| Formula | Space group | System | observed | Method | Remark | Highest Γ-point phonon frequency [cm^-1] |
|---|---|---|---|---|---|---|
| CaF2-type Ga₂Pt | - | - | - | DFT-PBE | without LO-TO splitting | 158 |
| orthorhombic VWC₂ | Pmm2 | - | - | PET-MAD-S 1.6 (machine-learned potential) | without LO-TO splitting | 618 |
| trigonal AlGa₂P₂As | P3m1 | - | - | GFN1-xTB (tight binding) | without LO-TO splitting | 398 |
| bromargyrite (silver monobromide) | - | pressure: 4 GPa | AgBr (Fm-3m) at ambient pressure: highest zone-centre phonon = 85 cm⁻¹ (25 K, far-infrared reflection) | DFT-PBEsol | without LO-TO splitting | 110 |
| plattnerite (plumbic oxide) | - | - | highest zone-centre phonon = 653 cm⁻¹ (Raman) | DFT-PBEsol | without LO-TO splitting | 615 |
| Cu2RhPt | P4mm | - | - | DFT (r2SCAN) | without LO-TO splitting | 244 |
| alpha-Ti | P63/mmc | at 12 GPa | - | DFT-PBEsol | without LO-TO splitting | 246 |
| L12 Cu₃Pd | Pm-3m | - | - | PET-OMAD-S (machine-learned potential) | without LO-TO splitting | 244 |